Calculated properties

L12 Pt3In, (311) surface, 3.6 Å film by hybrid DFT (HSE06) => theoretical bandgap energy 0.0 eV; vs observed: bulk Pt3In (Cu3Au type, Pm-3m): band gap 0 eV (a metal, no gap)
Rh2WO6 [P42/mnm], (001) surface, 18.0 Å film by rMS-RPBEl (remark: doubtful: the gap is so narrow that the bands may be crossed or inverted) => theoretical bandgap energy 0.1 eV
Y3RhPd2In2Sn [Amm2], (010) surface, 19.7 Å film by hybrid DFT (HSE06) => theoretical bandgap energy 0.0 eV
indium antimonide InSb [P4/nmm, tetragonal] by hybrid DFT (HSE06) => theoretical bandgap energy 0.0 eV; vs observed: InSb (zincblende, F-43m): band gap 0.18 eV (298 K)
Mg3Zn3S5Se [Cm, monoclinic], (010) surface, 5.9 Å film by DFT (r2SCAN) => theoretical bandgap energy 3.2 eV
scandium zirconium tin carbide ScZrSnC [P63mc, hexagonal], (10-10) surface, 11.6 Å film by hybrid DFT (HSE06) => theoretical bandgap energy 0.0 eV
intermetallic Sc5TiIn6 [Immm, orthorhombic], (001) surface, 19.9 Å film by DFT-PBEsol => theoretical bandgap energy 0.0 eV
intermetallic BaAu3Bi3 [P63/m, hexagonal], (0001) surface, 9.6 Å film by WC => theoretical bandgap energy 0.0 eV
In2Ga3P4As [Imm2, orthorhombic], (100) surface, 8.0 Å film by HISS => theoretical bandgap energy 2.0 eV
intermetallic In2Al [Fddd, orthorhombic] by hybrid DFT (HSE06) => theoretical bandgap energy 0.0 eV
W3Mo2S6Se4 [Cm, monoclinic], two-dimensional (2D) nanosheet, 1 layer by HSE06+D3(BJ) => theoretical bandgap energy 2.1 eV
double perovskite Ca2MgWO6 by GAM => theoretical bandgap energy 3.5 eV
La2AsBi [R-3m, rhombohedral] by DFT (r2SCAN) => theoretical bandgap energy 0.0 eV
In5Ga3Te2Se6 [Cm, monoclinic], two-dimensional (2D) nanosheet, 2 layers by HSE12s+SOC => theoretical bandgap energy 1.8 eV
intermetallic Zr6Co4AgAu [I4/mmm, tetragonal] by DFT (LDA) => theoretical bandgap energy 0.0 eV
gold antimonide Au3Sb2 [R-3m, rhombohedral], (11-20) surface, 4.0 Å film by DFT-PBEsol => theoretical bandgap energy 0.0 eV
intermetallic RuCo2Ni3Al6 [Pmm2, orthorhombic] by vdW-DF2 => theoretical bandgap energy 0.0 eV
barium nickel phosphide BaNi3P2 [C2/m, monoclinic], (100) surface, 6.6 Å film by hybrid DFT (HSE06) => theoretical bandgap energy 0.0 eV
TiAu2 [P4/nmm] by DFT (r2SCAN) => theoretical bandgap energy 0.0 eV
aluminum niobium oxide AlNbO4 [P2/c, monoclinic], (001) surface, 4.9 Å film by hybrid DFT (HSE06) => theoretical bandgap energy 4.2 eV
InAl4PSb4 [I-4, tetragonal], (100) surface, 4.8 Å film by HSEsol => theoretical bandgap energy 0.0 eV
InSbSe3 [Pnma] by HLE17 => theoretical bandgap energy 1.4 eV; vs observed: band gap 0.92 eV (optical measurement)
calcium zinc cadmium nitride Ca4ZnCdN4 [Cmmm, orthorhombic] by PBEsol+D3(BJ) => theoretical bandgap energy 0.3 eV
sodium lithium beryllium phosphide NaLiBe2P2 [P-3m1, trigonal], (11-20) surface, 5.5 Å film by HSEsol => theoretical bandgap energy 2.0 eV
Ta4FeZn [P4/mcc], (101) surface, 3.9 Å film by DFT (r2SCAN) => theoretical bandgap energy 0.0 eV
SnPtS2Se2 [Cm, monoclinic] by HISS => theoretical bandgap energy 1.6 eV
Bi2S2Te [R-3m, rhombohedral], two-dimensional (2D) nanosheet, 2 layers by HISS+SOC => theoretical bandgap energy 0.7 eV
ZrCoGe [Pnma] by HSEsol => theoretical bandgap energy 0.0 eV
rhodium molybdenum oxide Rh2MoO6 [P42/mnm, tetragonal], (001) surface, 18.0 Å film by DFT (LDA) => theoretical bandgap energy 0.0 eV
ScBi2Se3SCl [Cm, monoclinic] by hybrid DFT (HSE06) => theoretical bandgap energy 2.0 eV
cobalt silicide Co3Si [Pmmn, orthorhombic], (100) surface, 5.9 Å film by HSEsol => theoretical bandgap energy 0.0 eV; vs observed: bulk Co3Si (phase not stated): band gap 0 eV (metallic, no gap)
intermetallic Fe4CoGa [P4/mmm, tetragonal], (101) surface, 10.8 Å film by hybrid DFT (HSE06) => theoretical bandgap energy 0.0 eV